DFT results

crystal  space group  system  functional  atomic volume [Å³ per atom]  measured
platinum monogermanide  No. 194  -  PBEsol  17  PtGe (Pnma): volume = 16.08 Å³/atom (diffraction)
Cd3S2Se  No. 8  -  Stillinger-Weber (force field)  26  -
AgCrK2Br6  No. 225  -  PET-OMat-S (machine-learned potential)  31  -
Nb5ZrC6  No. 155  under 3 GPa pressure  PBE  12  -